Simulation summary

formula & space group & case & measured & theory & remark & result \\
\hline
CaF2 & Fm-3m & - & band gap 12.0 eV (approximate value) & DFT-PBEsol & - & computed widest gap near the Fermi level 6.939 eV; computed gap between filled and empty levels 6.939 eV \\
ilmenite-type potassium metaantimonate & - & - & - & hybrid DFT (HSE06) & - & computed widest gap near the Fermi level 4.637 eV; computed gap between filled and empty levels 4.637 eV \\
rhombohedral germanium selenide & - & - & GeSe (Pnma): band gap 1.13 eV (single crystal, room-temperature absorption) & HSE06@PBE & - & computed widest gap near the Fermi level 0.729 eV; computed gap between filled and empty levels 0.729 eV \\
CdI$_4$Pb & P3m1 & - & - & hybrid DFT (HSE06) & - & computed widest gap near the Fermi level 2.654 eV; computed gap between filled and empty levels 2.654 eV \\
huntite-type YFe3B4O12 & R32 & N substituting for O (site 3 of 3), 4.17% N & - & DFT-PBE & not the ground state & computed widest gap near the Fermi level 0.356 eV \\
O3-sodium cobalt oxide & - & - & - & PBE+U & - & computed widest gap near the Fermi level 2.793 eV; computed gap between filled and empty levels 2.793 eV \\
CuLi$_5$O$_2$S & P4/mmm & S$_\text{Cu}^{0}$, 36 atoms per supercell & - & AM05 & - & computed widest gap near the Fermi level 2.467 eV; computed gap between filled and empty levels 0.000 eV \\
2H-WTe2 & P63/mmc & under -1.5% of biaxial strain in the (0001) plane & WTe2 (Pmn21): band gap 0.07 eV (nanostructure, 1 layer, micro-focus laser ARPES at 30-40 K) & DFT (LDA) & - & computed widest gap near the Fermi level 0.712 eV; computed gap between filled and empty levels 0.712 eV \\